First-principles data

| Compound | Symmetry | Case | Theory | Remark | Work function Φ [eV] | measured |
|---|---|---|---|---|---|---|
| NbZrCN(110) slab | No. 123 | 9.1 Å thick layer | rSCAN | - | 2.99 | - |
| SnZrS<sub>2</sub>Se<sub>2</sub> | No. 10 | isolated sheet, 2-layer slab | LDA | - | 6.23 | - |
| fcc strontium(001) slab | - | 12.0 Å thick layer | r²SCAN+D3(BJ) | - | 2.56 | Sr (fcc, Fm-3m): work function = 2.74 eV (photoelectric) |
| PdHf<sub>2</sub>(100) slab | No. 139 | 4.9 Å thick layer | BLYP | - | 2.94 | - |
| WSTe | No. 160 | isolated sheet, 4-layer slab | PBE | doubtful | 5.70 | - |
| MoZr<sub>2</sub>HfC<sub>4</sub>(010) slab | No. 8 | 8.1 Å thick layer | PBE | - | 3.37 | - |
| FeB-type LaSi | Pnma | (001) surface, 8.9 Å film | PBE+D3 | - | 3.22 | - |
| Pd | Fm-3m | (111) surface, 13.4 Å film | PBEsol | - | 5.35 | work function = 5.44 eV ((111) face) |